DFT results

Within r2SCAN+D3(BJ)-ATM+SOC, AlPd₃Pt₄ in I4/mmm is found to have a density of states within about 0.2 eV of the Fermi level of 1.011 states/eV per atom.
Within DFT-r2SCAN, AgBiBr₆Cs₂ in Fm3̄m (at p = 1 GPa) is found to have a computed band gap of 1.58 eV. Experimentally, AgBiBr6Cs2 (double perovskite, Fm-3m) has a band gap of 2.19 eV (earlier high-pressure experiment).
CaO₆Sc₂Sn in R3 was studied in DFT-r2SCAN, where its density equals 4.604 g/cm³, its mean distance to the nearest neighbour equals 2.074 Å, its lattice constant a equals 5.447 Å, its lattice constant c equals 14.52 Å and its mean distance from the Ca site to its 6 nearest neighbours equals 2.364 Å.
Within DFT-r2SCAN, SeZn in P3m1 (at the lattice parameters of ZnS) is found to have a computed band gap of 2.56 eV. When SeZn (F-43m) is measured, the band gap is 2.7 eV (p-type).
Within DFT-PBEsol, CsRbAu2H6 in I-4m2 is found to have a hole mass (harmonic mean over directions) of 0.405 m_e, a shear modulus (Hill average) of 9.05 GPa, a Young's modulus (Hill average) of 22.93 GPa, a highest zone-centre vibration of the computed cell of 1914 cm⁻¹, an energy of mixing from CsAuH3 and RbAuH3 in the I4/mmm structure of 4.479 meV/atom and a Poisson's ratio (Hill average) of 0.268.
GeMg₆O₈ in Fm3̄m was studied in rigid-ion Morse (force field), where its volume equals 10.1 Å³/atom.
Within DFT-PBEsol, CGaLu₃ in Pm3̄m is found to have a density of states within about 0.2 eV of the Fermi level of 0.168 states/eV per atom.
KIrS2 in R3m (-1.5% uniaxial strain along [0001]) was studied in DFT-HSE06, where its mean transverse strain equals 0.255 %.
Sb₂Zr in P4/nmm was studied in DFT-HSE06 (remark: doubtful: it includes the strain energy of another functional's geometry), where its energy of formation equals -0.61 eV/atom.
SrMgZn2F8 in Cmmm (+2.4% biaxial strain in the (001) plane) was studied in DFT-PBEsol, where its volume equals 13.5 Å³/atom.
1T-HfS₂ (at p = 4 GPa) was studied in GAM, where its computed band gap equals 0.91 eV. Measurements on HfS2 (P-3m1) at ambient pressure find a band gap of 1.9 eV.
BBaLiO₃ in C2/m was studied in DFT-r2SCAN, where its computed band gap equals 4.77 eV.